Computed values

1. (11$\bar{2}$0) Hf$_2$PbC surface (space group P6$_3$/mmc, hexagonal), film thickness 8.3 Å: HSE12s computed energy band gap 0.00 eV
2. (010) CsBeBr$_3$ surface (space group Cmc2$_1$, orthorhombic), film thickness 21.4 Å: N12-SX (remark: doubtful: the cells may differ in a second way, such as a distortion that only some of them made, so their differences needn't come from the stated change) computed energy band gap 5.69 eV
3. (010) Ba$_2$SrWO$_6$ surface (space group C2/m, monoclinic), film thickness 6.0 Å: HSE06 computed energy band gap 3.53 eV
4. ZnTeMoO$_6$ (space group P2$_1$2$_1$2, orthorhombic): HSE06+D3 computed energy band gap 4.26 eV
5. (0001) SnTe$_2$ surface (space group P$\bar{3}$m1, trigonal), film thickness 5.7 Å: HSE06 (remark: doubtful) computed energy band gap 0.45 eV
6. BaMgBiH (space group P3m1): HSE06 computed energy band gap 2.02 eV
7. Rb$_2$MoWBr$_{12}$ (space group R$\bar{3}$m, rhombohedral): HSE06 computed energy band gap 0.64 eV
8. (100) BaRu$_2$Ge$_2$ surface (space group Fddd, orthorhombic), film thickness 9.5 Å: PBEsol computed energy band gap 0.00 eV
9. InAlSe2 (space group P-1), (010) surface, 20.2 Å film: HSE06 computed energy band gap 1.27 eV
10. Sr2YSbO6 (space group P21/c), (010) surface, 5.9 Å film: HISS+SOC computed energy band gap 4.50 eV
11. Nb$_2$RhS$_6$ (space group C2/m, monoclinic), 2D form, 1 layer thick: LDA computed energy band gap 0.00 eV
12. (001) Ca$_2$SiO$_4$ surface (space group C2/c, monoclinic), film thickness 8.9 Å: r2SCAN computed energy band gap 4.58 eV
13. SrMg$_5$S$_6$ (space group C2/m, monoclinic): SCAN+rVV10 computed energy band gap 3.73 eV
14. (110) BaCaZn surface (space group P4/nmm, tetragonal), film thickness 5.4 Å: r2SCAN computed energy band gap 0.00 eV
15. Mg$_2$Zn$_3$S$_4$Se (space group I$\bar{4}$m2, tetragonal): HSE12 computed energy band gap 3.84 eV
16. Hg$_2$Zn$_2$S$_2$TeSe (space group Cm, monoclinic): HSE06 computed energy band gap 0.66 eV
17. Sc$_4$AuSe$_3$ (space group P2/c, monoclinic): r2SCAN computed energy band gap 0.00 eV
18. Ca$_2$MnI$_6$ (space group R$\bar{3}$, rhombohedral), 2D form, 2L: HSE06 computed energy band gap 4.20 eV
19. Co$_4$In$_3$Sn$_4$Pb (space group Amm2, orthorhombic): vdW-DF-cx computed energy band gap 0.00 eV
20. (101) Mg$_2$Y$_3$Sc surface (space group P4/mmm, tetragonal), film thickness 10.4 Å: HSE06 computed energy band gap 0.00 eV
21. Sr3Au4Al2 (space group C2/m): r2SCAN computed energy band gap 0.00 eV
22. WFe2Al (space group P4/mmm), (110) surface, 12.1 Å film: HSE06 computed energy band gap 0.00 eV
23. CuBiSF2 (space group Cmcm), (100) surface, 3.8 Å film: HSEsol computed energy band gap 3.72 eV
24. (0001) Y$_4$Ru$_2$Ag surface (space group R$\bar{3}$m, rhombohedral), film thickness 7.7 Å: vdW-DF3-opt2 computed energy band gap 0.00 eV
25. GeS (space group P6$_3$mc, hexagonal), 2D form, 2L: r²SCAN+rVV10 computed energy band gap 1.81 eV [lab value: GeS (Pnma): band gap = 1.6 eV (nanostructure, 60 layers, absorption edge)]
26. ZrNbVGe$_6$ (space group P2, monoclinic): HSE06 computed energy band gap 0.00 eV
27. Au2Bi2O2SeS (space group Imma): HSE06 computed energy band gap 0.26 eV
28. Fe4Pd4Ni5, (100) film, about 9 Å thick (on the ordered crystal's own axes), with Co for the outermost Fe: HISS computed energy band gap 0.00 eV
29. BaCaAu2 (space group P4/mmm), (110) surface, 5.3 Å film: r²SCAN+D4 computed energy band gap 0.00 eV
30. (100) K$_2$CdSnS$_4$ surface (space group C2, monoclinic), film thickness 7.1 Å: mBEEF computed energy band gap 2.41 eV [lab value: bulk K2CdSnS4 (monoclinic): band gap = 2.2 eV]
31. Mo$_3$Ge$_2$Si$_4$ (space group I4/mmm, tetragonal): BEEF-vdW computed energy band gap 0.00 eV
32. (100) Sr$_2$ZnPAs surface (space group P2$_1$/m, monoclinic), film thickness 21.1 Å: HISS computed energy band gap 1.38 eV